At the HSE06 hybrid DFT level, the lead titanium tin oxide PbTi2SnO6 [Amm2] (uniaxial strain ε = -0.5% along [100]) shows a V/N of 13.6 Å³/atom.

At the SOGGA level, intermetallic TaRhAl5 [P4/mmm] shows a V/N of 15.9 Å³/atom.

According to PET-OMAD-S (machine-learned potential), the cadmium tin telluride CdSn3Te4 [R-3m] has a V/N of 29.9 Å³/atom.

At the GGA-PBEsol level, the lead bismuth tantalum oxide PbBi2Ta2O9 [I4/mmm] shows a V/N of 13.4 Å³/atom.

At the r2SCAN meta-GGA level, stannite Ag2ZnSiSe4 [I-42m] shows a V/N of 24.1 Å³/atom.

At the r2SCAN meta-GGA level, the indium gallium aluminum nitride In2GaAlN4 [Amm2] (uniaxial strain ε = -0.5% along [100]) shows a V/N of 13.1 Å³/atom.

At the GGA-PBEsol level, tetragonal CaTiO3 [I4/mcm] (+1.5% uniaxial strain along [110]) shows a V/N of 11.2 Å³/atom. Experiment gives unstrained CaTiO3 (I4/mcm) a volume of 11.76 Å³/atom (298 K, diffraction).

According to HSE06 hybrid DFT, Li2HgSiS2Se2 [Fmm2] has a V/N of 22.3 Å³/atom.

At the MACE-MPA-0 (machine-learned potential) level, the tantalum chromium tungsten nitride Ta4CrW3N4 [I4mm] (+1.5% biaxial strain parallel to (001)) shows a V/N of 12.3 Å³/atom.

At the GGA-PBEsol level, intermetallic Ti2CoAl3 [P63/mmc] shows a V/N of 14.5 Å³/atom.

At the r2SCAN meta-GGA level, magnesium germanium nitride [R-3m] (uniaxial strain ε = +1% along [1-100]) shows a V/N of 9.5 Å³/atom.

At the GGA-PBEsol level, the cesium rhodium sulfide CsRhS2 [R-3m] shows a V/N of 21.6 Å³/atom.

According to GGA-PBEsol, intermetallic WAl5 [R32] (+2% biaxial strain parallel to (10-10)) has a V/N of 15.6 Å³/atom.

According to HSE12s, intermetallic PdAl2 [Fm-3m] (-0.5% biaxial strain parallel to (110)) has a V/N of 17.0 Å³/atom.

According to GGA-PBEsol, the magnesium mercury zinc sulfide Mg3HgZn2S6 [P1] (P1 chemical order, 50% hetero-pairs) has a V/N of 21.8 Å³/atom.

According to rev-vdW-DF2, arsenic trichloride [R-3] (at 6 gigapascals) has a V/N of 21.3 Å³/atom.

At the SOGGA level, Cd2TeSO8 [P-4m2] (at 1 gigapascals) (remark: doubtful: the cell may not be fully relaxed) shows a V/N of 26.6 Å³/atom.

At the PET-OMAD-S+D3(BJ) (machine-learned potential) level, carbon tetrafluoride [C2/c] (at 4 gigapascals) shows a V/N of 10.4 Å³/atom. When CF4 (C2/c) at ambient pressure is measured, the volume is 13.28 Å³/atom (diffraction).

At the r2SCAN meta-GGA level, the cadmium tantalum nitride Cd2TaN3 [C2/m] (uniaxial strain ε = +0.8% along [100]) shows a V/N of 12.6 Å³/atom.

According to EAM (force field), intermetallic Pt3Ni [P4/mmm] has a V/N of 13.9 Å³/atom.

At the r2SCAN meta-GGA level, Cu2Ni3Sn2 [C2/m] (+0.75% biaxial strain in the (001) plane) shows a V/N of 15.8 Å³/atom.

According to PET-OMat-S (machine-learned potential), CaIn2SiO6 [Cc] (at 2 gigapascals) has a V/N of 13.3 Å³/atom.

At the rev-vdW-DF2 level, the titanium platinum sulfide TiPt2S6 [P-31m] shows a V/N of 19.3 Å³/atom.

At the DFT-LDA level, YGe2 [I41/amd] shows a V/N of 20.4 Å³/atom.

According to r2SCAN meta-GGA, the calcium lithium phosphide CaLi4P2 [R-3m] has a V/N of 16.5 Å³/atom.

At the vdW-DF2 level, intermetallic MnFe5Pd2 [Pmmm] shows a V/N of 14.2 Å³/atom.

According to mBEEF, B2 VRu [Pm-3m] (+1.2% uniaxial strain along [111]) has a V/N of 13.3 Å³/atom. Experimentally, unstrained VRu (Pm-3m) has a volume of 13.50 Å³/atom (diffraction).

At the GGA-PBEsol level, barium orthovanadate [C2/m] (remark: doubtful: it relaxed to a cell whose proportions differ from the given one's by over 8%) shows a V/N of 15.5 Å³/atom. In the lab, Ba3V2O8 (R-3m) shows a volume of 15.79 Å³/atom (diffraction).

At the GGA-PBEsol level, the barium gallium bismuth antimonide Ba6GaBiSb [P-6] shows a V/N of 40.4 Å³/atom.

According to SevenNet-l3i5 (machine-learned potential), the titanium tantalum oxide TiTaO4 [I-4m2] has a V/N of 12.6 Å³/atom.

At the OFR2 level, intermetallic V7Rh [I4/mmm] shows a V/N of 13.0 Å³/atom.

At the r2SCAN meta-GGA level, CoNiAl [P3m1] (remark: doubtful) shows a V/N of 12.0 Å³/atom.